{"compound": "AuCoMoTi", "space_group": "P4mm", "system": "-1.6% biaxial strain in the (001) plane", "method": "PET-OMAD-S (machine-learned potential)", "volume [Å³/atom]": 14.2}
{"compound": "CaMg9Co2", "space_group": "P6/mmm", "method": "CHGNet 0.3.0 (machine-learned potential)", "volume [Å³/atom]": 21.9}
{"compound": "FeSrCO₂", "space_group": "P4/mmm", "system": "-1.5% uniaxial strain along [001]", "method": "SevenNet-0 (machine-learned potential)", "volume [Å³/atom]": 11.7}
{"compound": "HfZrS4", "space_group": "P2/m", "method": "SevenNet-0+D3(BJ) (machine-learned potential)", "volume [Å³/atom]": 21.6}
{"compound": "vacancy-ordered double perovskite SnRb₂Br₆", "space_group": "Fm3̄m", "system": "at 3 GPa", "method": "LAK", "volume [Å³/atom]": 30.4}
{"compound": "fcc Ca", "space_group": "Fm3̄m", "method": "PET-OMAD-S (machine-learned potential)", "volume [Å³/atom]": 40.5, "measured": "volume = 43.63 Å³/atom (299 K, diffraction)"}
{"compound": "ferroelectric TaLiO₃", "space_group": "R3c", "system": "+0.5% uniaxial strain along [11-20]", "method": "CHGNet 0.3.0 (machine-learned potential)", "volume [Å³/atom]": 11.0, "measured": "unstrained TaLiO3 (R3c): volume = 10.57 Å³/atom (293 K, diffraction)"}
{"compound": "Ga₂Y₅N₇", "space_group": "R3m", "method": "PET-OMat-S (machine-learned potential)", "volume [Å³/atom]": 16.6}
{"compound": "Y₆ZnSiN₈", "space_group": "Pm", "method": "MACE-MPA-0+D3(BJ) (machine-learned potential)", "volume [Å³/atom]": 15.7}
{"compound": "GaScN₂", "space_group": "Cm", "system": "-2.25% biaxial strain in the (001) plane", "method": "DFT-LDA", "volume [Å³/atom]": 11.7}
{"compound": "Al₂LuLaO₆", "space_group": "Imm2", "method": "SevenNet-0 (machine-learned potential)", "volume [Å³/atom]": 10.7}
{"compound": "ZrHf2C2Si", "space_group": "P3m1", "system": "-3.6% biaxial strain in the (0001) plane", "method": "PET-OMat-S (machine-learned potential)", "volume [Å³/atom]": 14.2}
{"compound": "CaF2-type NiSi₂", "method": "DFT-LDA", "volume [Å³/atom]": 12.9, "measured": "volume = 13.17 Å³/atom (diffraction)"}
{"compound": "Cd5ZnO6", "space_group": "P-3m1", "system": "+3% biaxial strain in the (0001) plane", "method": "CHGNet 0.3.0 (machine-learned potential)", "volume [Å³/atom]": 13.4}
{"compound": "WMoS₄", "space_group": "P2₁/c", "system": "at 5 GPa", "method": "DFT (PBE)", "volume [Å³/atom]": 16.8}
{"compound": "Bi2Se", "space_group": "P-3m1", "method": "DFT (PBEsol)", "volume [Å³/atom]": 30.1}
{"compound": "NbTiO₄", "space_group": "Cmmm", "method": "DFT (PBE)", "volume [Å³/atom]": 11.3}
{"compound": "BaYAs", "space_group": "I4/mmm", "system": "+2% biaxial strain in the (110) plane", "method": "DFT (PBE)", "volume [Å³/atom]": 30.1}
{"compound": "Al₅Co", "space_group": "P2/m", "system": "+1% biaxial strain in the (001) plane", "method": "DFT (PBE)", "volume [Å³/atom]": 14.8}
{"compound": "Ag₂SrSi₂", "space_group": "I4/mmm", "system": "at 3 GPa", "method": "DFT-LDA", "volume [Å³/atom]": 18.6, "measured": "Ag2SrSi2 (I4/mmm) at ambient pressure: volume = 20.11 Å³/atom (diffraction)"}
{"compound": "orthorhombic BaGeO₃", "method": "rigid-ion Morse (force field)", "volume [Å³/atom]": 17.6}
{"compound": "Al₃InCd₂O₈", "space_group": "Cm", "system": "+3% biaxial strain in the (001) plane", "method": "DFT (PBEsol)", "volume [Å³/atom]": 11.7}
{"compound": "MgKF₃ fluoroperovskite", "system": "+3.6% biaxial strain in the (001) plane", "method": "PET-OMAD-S (machine-learned potential)", "volume [Å³/atom]": 13.4, "measured": "unstrained MgKF3 (Pm-3m): volume = 12.70 Å³/atom (diffraction)"}
{"compound": "IrLaSi₃", "space_group": "I4mm", "method": "PET-OMat-S (machine-learned potential)", "volume [Å³/atom]": 18.3, "measured": "volume = 18.04 Å³/atom (diffraction)"}